According to PBEsol, CuGaCl4 [#65] (at p = 8 GPa) has a lattice parameter along the a axis of 7.644 Å, a length of lattice vector b of 8.040 Å, a cell parameter along the c axis of 3.476 Å, a ρ_calc of 4.277 g/cm³, a mean nearest-neighbour (NN) spacing of 2.315 Å and a shortest Cu–X distance (X in the first shell) of 2.331 Å. According to PBE, PdSe2 [Pa-3] (-1.5% biaxial strain in the (111) plane) has a volume per atom of 20.3 Å3/atom. When unstrained PdSe2 (Pbca) is measured, the volume is 21.20 Å³/atom (diffraction). At the PBE level, α-Ga shows a D(E) averaged from about 0.2 eV below to about 0.2 eV above E_F of 0.216 states/eV per atom. According to SevenNet-l3i5 (machine-learned potential), alpha′-Ag3In ((110) in-plane biaxial strain of +1%) has a volume per atom of 19.2 Å3/atom. As measured, unstrained Ag3In (Pm-3m) has a volume of 17.79 Å³/atom (diffraction).